Simulation summary

MgRaPH (P3m1, No. 156), -0.5% biaxial strain parallel to (0001)
functional: DFT (PBEsol)
volume: 21.8 Å³ per atom

tungsten ruthenium silicide WRuSi$_2$ (P-6m2, No. 187)
functional: SCAN
formation energy: -0.22 eV per atom

MgSeO4 (I-4)
functional: HSEsol
calculated smallest direct gap: 6.338 eV

CdB$_2$GeO$_6$ (R-3, No. 148), lattice fixed to that of MgB$_2$GeO$_6$
functional: HSE06 hybrid DFT
calculated band gap: 6.47 eV

Hf$_2$S$_3$Se (Pm, No. 6), ε$_{biax}$ = -2.25% in the (100) plane, all other strains zero
functional: HSE06+D3
remark: without LO-TO splitting
highest zone-center phonon frequency: 339 cm⁻¹

YAcRb$_2$Te$_3$S (Pm, No. 6)
functional: DFT (PBEsol)
hole mass (harmonic mean over directions): 0.418 m_e
shear modulus (Hill average): 15.81 GPa
Young's modulus (Hill average): 39.56 GPa
highest zone-centre vibration of the computed cell: 207.2 cm⁻¹
energy of mixing from Rb2AcYTe4 and Rb2AcYS4 in the P2/m structure: 36.36 meV/atom
Poisson's ratio (Hill average): 0.251

intermetallic Mg$_3$CdZr$_4$Zn$_4$ (I4mm, No. 107)
functional: DFT-LDA
density of states within about 0.4 eV of the Fermi level: 0.573 states/eV per atom

gold iridium oxide AuIrO$_2$ (P6$_3$/mmc, No. 194)
functional: MACE-MPA-0 (machine-learned potential)
volume: 13.5 Å³ per atom

LiNbO2 (P63/mmc), -1% biaxial strain in the (10-10) plane
functional: PET-OMat-S+D3(BJ) (machine-learned potential)
lowest optical phonon at the zone centre (negative if imaginary): 66.60 cm⁻¹

lutetium niobium oxide LuNbO$_4$ (Cmc2$_1$, No. 36)
functional: rMS-RPBEl
calculated band gap: 3.19 eV

indium aluminum phosphide InAlP$_2$ (P-4m2, No. 115), at 2 GPa
functional: DFT (PBEsol)
volume: 22.2 Å³ per atom

rock-salt InN (Fm-3m), +1% uniaxial strain along [111], other dimensions held
functional: HISS
calculated band gap: 1.91 eV
lab value: unstrained InN (P63mc): band gap 0.7 eV (photoluminescence)